Ba3TaTi2O9 (space group P4/mmm), -2% biaxial strain in the (001) plane / GGA-PBEsol / volume: 12.6 Å³ per atom
Ag3Cu2NiSn2 (space group Pmm2), -1.5% biaxial strain in the (001) plane / MACE-MPA-0 (machine-learned potential) / volume: 16.6 Å³ per atom
cubic PdSe2, -1.5% equibiaxial strain in (111) / GGA-PBE / volume: 20.3 Å³ per atom [measured: unstrained PdSe2 (Pbca): volume = 21.20 Å³/atom (diffraction)]
CHf5N5Nb (space group P3m1), at p = 4 GPa / GGA-PBE / volume: 11.5 Å³ per atom